With HSE06@PBE, we obtain for tetragonal ordered Hf0.75Zr0.25O2 [P-4m2, no. 115] (-1.5% equibiaxial strain in (100)) a theoretical smallest direct gap of 6.267 eV.

With GGA-PBE, we obtain for monoclinic Co2Ni2SiGe3 [Pm, no. 6] a volume of 13.2 Å³ per atom.

Calculations on trigonal WSn4S10 [P-3m1, no. 164] with rVV10 yield a theoretical band gap of 0.00 eV.

Calculations on orthorhombic BaSrPb2O6 [Imm2, no. 44] with GGA-PBEsol (remark: doubtful) yield a hole mass (harmonic mean over directions) of 0.919 m_e.

With optB86b-vdW, we obtain for trigonal HfV2O6 [P-3m1, no. 164] (remark: doubtful: it includes the strain energy of another functional's geometry) a formation energy of -2.73 eV per atom.

With GGA-PBE, we obtain for cubic FeIr3 [Pm-3m, no. 221] (remark: not the ground state) a magnetic moment of 0.79 μB per atom.

With PET-OMat-S+D3(BJ) (machine-learned potential), we obtain for trigonal Sn3S5Se [P3m1, no. 156] (-1.5% equibiaxial strain in (0001)) a volume of 22.9 Å³ per atom.

Calculations on rhombohedral PdNi3 [R-3m, no. 166] with GGA-PBEsol yield a density of states within about 0.2 eV of the Fermi level of 1.631 states/eV per atom, a mean Fermi velocity of 2.567 10⁵ m/s, a spin polarisation near the Fermi level of -76.49 % and a largest spin moment on one atom of 0.707 μB.

Calculations on orthorhombic TiNb7N8 [Pmmm, no. 47] with MACE-MPA-0 (machine-learned potential) yield a formation energy of -1.04 eV per atom.

Calculations on trigonal ordered Ga0.5Al0.5N [P3m1, no. 156] (P3m1 atomic arrangement with 17% mixed pairs) with WC (remark: doubtful: it includes the strain energy of another functional's geometry) yield an energy relative to the P3m1 order with 33% unlike pairs of -1.240 meV/atom.

With DFT-LDA, we obtain for hexagonal WSnSe4 [P-6m2, no. 187] (+1.2% equibiaxial strain in (0001)) a density of states within about 0.2 eV of the Fermi level of 0.311 states/eV per atom and a mean in-plane stress, positive in tension of 1.463 GPa.

With r2SCAN0, we obtain for tetragonal SrSnZr2O6 [P4/mmm, no. 123] a theoretical smallest direct gap of 5.101 eV.

With vdW-DF2, we obtain for trigonal Co7Ge2Si2 [P3m1, no. 156] a density of states within about 0.4 eV of the Fermi level of 0.984 states/eV per atom, a spin polarisation near the Fermi level of -23.09 % and a largest spin moment on one atom of 0.882 μB.

With GGA-PBE, we obtain for rutile SnO2 (-2% equibiaxial strain in (001)) a hole mass (harmonic mean over directions) of 1.430 m_e and a mean in-plane stress, positive in tension of -5.603 GPa.

Calculations on L12 Pd3Fe [Pm-3m] with revPBE yield an elastic constant C12 of 138.2 GPa, an elastic constant C44 of 95.89 GPa, a largest spin moment on one atom of 3.335 μB, a Poisson's ratio (Hill average) of 0.320, a longitudinal speed of sound in a polycrystal of 4.951 km/s and a transverse speed of sound in a polycrystal of 2.548 km/s. As measured, Pd3Fe (Pm-3m) has a C44 of 90 GPa (L12 ordered (Cu3Au type), 80 K) and an ordered moment of 2.73 μB (Cu3Au type, for Fe, 300 K, neutron diffraction and magnetization).

With GGA-PBEsol, we obtain for rhombohedral Pb3Ge2Se5 [R-3m, no. 166] (under 1.5 GPa) a volume of 24.8 Å³ per atom.

With GGA-PBE, we obtain for Mg2ZrSiO6 [R3] a volume of 10.3 Å³ per atom.

Calculations on ferroelectric LiNbO3 [R3c] (started as R3c) with r²SCAN yield a formation energy of -2.80 eV per atom. As measured, it has a formation enthalpy of -1342 kJ/mol (rhombohedral, powder, 298 K, oxide melt solution calorimetry with thermochemical cycle).

With r2SCAN+D3(BJ), we obtain for Ag5In4Sn [Cm] (-2% biaxial strain in the (010) plane) a density of states within about 0.2 eV of the Fermi level of 0.327 states/eV per atom.

With PBEsol0, we obtain for triclinic Ag2CdGeSe4 [P1, no. 1] (remark: doubtful: it includes the strain energy of another functional's geometry) an energy relative to the I-4 order of 13.96 meV/atom.

With PET-OMAD-S (machine-learned potential), we obtain for C15 TaV2 a lowest optical phonon at the zone centre (negative if imaginary) of 139.3 cm⁻¹.

With LDA+SOC, we obtain for hexagonal AgIn [P-6m2, no. 187] a density of states within about 0.2 eV of the Fermi level of 0.318 states/eV per atom and a mean Fermi velocity of 10.87 10⁵ m/s.

Calculations on Ga2AlPAs2 [I-4m2] with DFT-LDA yield an electron effective mass of 0.09 electron masses.

With GGA-PBEsol, we obtain for trigonal BAl3P2As2 [P3m1, no. 156] a lowest optical phonon at the zone centre (negative if imaginary) of 64.43 cm⁻¹.